With r²SCAN, we obtain for LiBaF$_{3}$ [P6$_{3}$/mmc, hexagonal] a net magnetic moment of 0.00 μB/atom.
With r²SCAN, we obtain for KNa$_{2}$VO$_{4}$ [Cmcm, orthorhombic] a net magnetic moment of 0.00 μB/atom.
With r2SCAN+U+rVV10, we obtain for Rb2LiMoCl6 [R-3m] a net magnetic moment of 0.00 μB/atom.
Calculations on Li$_{2}$MnSe$_{2}$Cl [P-3m1, trigonal] with r²SCAN (remark: the magnetic order is undecided) yield a net magnetic moment of 0.67 μB/atom.
With r²SCAN, we obtain for Gd$_{2}$ONF [P-3m1, trigonal] a net magnetic moment of 0.00 μB/atom.
Calculations on Ni2Se [R-3m] with r2SCAN+rVV10 yield a net magnetic moment of 0.00 μB/atom.
With r2SCAN+rVV10, we obtain for Na3GdH6 [P21/c] (remark: the magnetic order is undecided) a net magnetic moment of 0.70 μB/atom.
With r²SCAN, we obtain for Li$_{2}$IrP [P6$_{3}$/mmc, hexagonal] a net magnetic moment of 0.00 μB/atom.
Calculations on MnPt$_{3}$Ge [P4/nmm, tetragonal] with GGA-PBE yield a net magnetic moment of 0.00 μB/atom.
With r2SCAN+U, we obtain for Sr2FeRuO6 [I4/mmm] a net magnetic moment of 0.00 μB/atom.
With r2SCAN+U, we obtain for Mn$_{9}$O$_{8}$F$_{2}$ [Amm2, orthorhombic] a net magnetic moment of 0.26 μB/atom.
With r2SCAN+rVV10, we obtain for Li$_{2}$MgSnSe$_{4}$ [I-42m, tetragonal] a net magnetic moment of 0.00 μB/atom.
With r²SCAN, we obtain for CsNaZnO$_{2}$ [C2/c, monoclinic] a net magnetic moment of 0.00 μB/atom.
Calculations on (Cl$_{2}$O$_{2}$)(BrCl)$_{2}$ [C2, monoclinic] with r2SCAN+D3 yield a net magnetic moment of 0.00 μB/atom.
Calculations on Li2TiF6 [P42/mnm] with r2SCAN+U yield a net magnetic moment of 0.00 μB/atom.
With r²SCAN, we obtain for LiEu$_{2}$CuN$_{2}$ [P4$_{2}$/mnm, tetragonal] a net magnetic moment of 2.33 μB/atom.
With GGA-PBE, we obtain for kappa-Fe3AlC [Pm-3m] a net magnetic moment of 0.62 μB/atom.
With r2SCAN+D3, we obtain for CdTe a net magnetic moment of 0.00 μB/atom.
With r2SCAN+U, we obtain for LiTiF$_{4}$ [I4$_{1}$md, tetragonal] a net magnetic moment of 0.17 μB/atom.
Calculations on BaMg$_{4}$GeAs$_{2}$ [P4/mmm, tetragonal] with r2SCAN+rVV10 yield a net magnetic moment of 0.00 μB/atom.
Calculations on CrVAs₂ [Pnnm] with r²SCAN yield a net magnetic moment of 0.00 μB/atom.
With r2SCAN+rVV10, we obtain for Cs$_{2}$FeGaS$_{4}$ [C2, monoclinic] a net magnetic moment of 0.00 μB/atom.
With r²SCAN, we obtain for Fe$_{3}$Co [P4/mmm, tetragonal] a net magnetic moment of 2.44 μB/atom. Measurements on Fe0.75Co0.25 (alloy, Im-3m) find a saturation moment per atom of 2.45 μB (magnetization).
With r2SCAN+U, we obtain for Co2O(PO4) [Imma] a net magnetic moment of 0.12 μB/atom.